Computed values

Compound	Symmetry	Theory	Incompressibility [GPa]	experiment
tetragonal iron mononitride	P4₂/mnm	r²SCAN	162	FeN (P63/mmc): bulk modulus = 185 GPa (single crystal, single-crystal synchrotron XRD in a diamond anvil cell)
monoclinic Be₂₃Si₅N₂₂	Pm	r²SCAN	228	-
nickel orthosilicate olivine	-	r²SCAN	165	bulk modulus = 163 GPa (olivine, single crystal, 300 K, high-pressure single-crystal XRD)
Li4IrO4	P2/c	r²SCAN	82	-
tetragonal AcMnN₂	I4̄2d	r²SCAN	128	-
orthorhombic LiNiRhO₄	Imma	r²SCAN+U	114	-
monoclinic MnAlB	C2/m	r²SCAN	145	-
Zr6Mn7	C2/m	r²SCAN	80	-
tetragonal TiV₂Ge	P4₂/mmc	r²SCAN	128	-
W3Ni3SiP2	P-62m	r²SCAN	272	-
rhombohedral MnCo₇Al₆	R3̄	r²SCAN	191	-
trigonal PdSiTeO₆	P312	r²SCAN	162	-
triclinic calcium carbide	P1̄	r²SCAN	73	CaC2 (CaC2-I, tetragonal, I4/mmm): bulk modulus = 62 GPa (powder, in situ high-pressure XRD)
monoclinic BiNiO₂F	Cc	r²SCAN	90	-
monoclinic Rb₇Li₅Cd₃Mn₂Fe₂Se₁₄	Cm	r²SCAN+rVV10	28	-
O1-cobalt dioxide	-	r²SCAN+U+rVV10	78	-